tetragonal GaAlP2 (space group P-4m2), P = 1.5 GPa by PET-MAD-S 1.6 (machine-learned potential) => cell volume per atom 20 Å³/atom
tetragonal Ag5InSb (space group P4/mmm) by PET-OMat-S (machine-learned potential) => cell volume per atom 21 Å³/atom
KRbAl2O4 (space group I-4) by r2SCAN+D3(BJ) => cell volume per atom 15 Å³/atom
orthorhombic Cu2SiS3 (space group Cmc2_1), ε_[100] = -1%, uniaxial by SG4 => cell volume per atom 17 Å³/atom
WPt3 (space group P63/mmc) by GGA-PBEsol => cell volume per atom 15 Å³/atom
orthorhombic FrPtH2 (space group Cmcm) by PET-MAD-S 1.6 (machine-learned potential) => cell volume per atom 24 Å³/atom
trigonal Al5InAs6 (space group P-31m) by HSE => cell volume per atom 19 Å³/atom
orthorhombic Rb3AuBr2 (space group Immm) by GGA-PBEsol => cell volume per atom 40 Å³/atom
monoclinic ScSb3Ga4O12 (space group P2) by MACE-MPA-0+D3(BJ) (machine-learned potential) => cell volume per atom 13 Å³/atom
orthorhombic MgRuGa (space group Pmmm), under biaxial strain of +2.4% in the (100) plane by HISS => cell volume per atom 18 Å³/atom
tetragonal CaAl3Zn (space group I4mm) by AM05 => cell volume per atom 19 Å³/atom
orthorhombic cadmium stannate, under biaxial strain of +1.2% in the (100) plane by GGA-PBEsol => cell volume per atom 13 Å³/atom; vs measured: unstrained Cd2SnO4 (Pbam): volume 12.51 Å³/atom (diffraction)